DFT results

hexagonal ZnKSb (space group P6_3/mmc) by r²SCAN => cell volume per atom 31.2 A^3/atom; vs experiment: volume = 31.24 Å³/atom (diffraction)
pyrochlore Ti2Lu2O7 by r2SCANh => calculated bandgap energy 4.05 eV
TbAuCd (space group P-62m) by GGA-PBE (remark: 4f moments left out) => net magnetization 0.00 Bohr magnetons per atom
rhombohedral La2Te3 (space group R-3c) by r2SCAN+D4 => cell volume per atom 34.5 A^3/atom